Calculated properties

compound	symmetry	method	mean atomic volume [Å³/atom]	lab value
P	R-3m	r2SCAN+D3(BJ)	25.6	P (Cmce): volume = 19.03 Å³/atom (293 K, diffraction)
Ca2ZnSn2	C2/m	DFT-PBEsol	25.6	-